| Formula | Symmetry | Case | Theory | Remark | Result | observed |
|---|---|---|---|---|---|---|
| ordered YSc$_{0.5}$In$_{0.5}$N$_2$ | No. 119 | (001) in-plane biaxial strain of +4.5% | MACE-MPA-0 (machine-learned potential) | - | cell volume per atom 14 Å3/atom | - |
| HfO$_8$SrTa$_2$ | No. 8 | - | PBEsol | - | electron band mass 1.02 m_e | - |
| Al6PAs5 | P3m1 | - | r2SCAN | - | electron band mass 0.32 m_e | - |
| ordered Sc$_{0.5}$In$_{0.5}$N | No. 166 | - | PBE | doubtful | electron band mass 0.22 m_e | - |
| baddeleyite titanium dioxide | - | (010)-plane biaxial strain: -1.5%, cell clamped out of plane | revPBE | - | electron band mass 1.51 m_e | unstrained TiO2 (anatase, I41/amd): electron mass = 1 m_e (single crystal) |
| ferrous chloride (FeCl$_2$) | No. 34 | - | PBEsol | - | formation energy -0.7 eV per atom | FeCl2 (lawrencite, R-3m): formation enthalpy = -341.8 kJ/mol (298 K) |
| Cl$_5$Tl$_3$Zn | No. 140 | - | PBEsol | - | electron band mass 0.74 m_e | - |
| cubic perovskite yttrium orthoaluminate | - | - | LDA | - | electron band mass 0.44 m_e | - |
| Sc3GaN4 | R-3m | - | revPBE | - | calculated electronic band gap 0.4 eV | - |
| ordered MgS$_{0.5}$Se$_{0.5}$ | No. 166 | (11$\bar{2}$0) in-plane biaxial strain of -2.4% | PBEsol | - | cell volume per atom 18 Å3/atom | - |
| BrFePRb | No. 9 | - | PBEsol | doubtful | formation energy -0.5 eV per atom | - |
| rock-salt rubidium hydride | No. 225 | - | PBEsol | - | calculated direct band gap 2.691 eV | band gap = 4.91 eV (powder, optical transmission) |
| AsB$_6$N$_3$P$_2$ | No. 8 | (001) in-plane biaxial strain of +1% | MACE-MPA-0 (machine-learned potential) | - | cell volume per atom 9 Å3/atom | - |
| O$_4$TaV | No. 113 | - | PBEsol | - | cell volume per atom 11 Å3/atom | - |
| ordered CuIn$_{0.75}$Al$_{0.25}$O$_2$ | No. 10 | under uniaxial strain of -0.5% in the [001] direction | PET-OMAD-S (machine-learned potential) | - | strain energy E$_s$ 0.218 meV per atom; uniaxial stress (+ tensile, − compressive) -1.121 GPa | - |
| vacancy-ordered double perovskite Cs2TeCl6 | Fm-3m | -0.5% uniaxial strain along [110] | PBEsol | - | lowest zone-center optical phonon frequency (negative if imaginary) 43.07 cm^-1; mean electronic dielectric constant ε$_∞$ 3.396; directionally averaged long-wavelength refractive index 1.843 | - |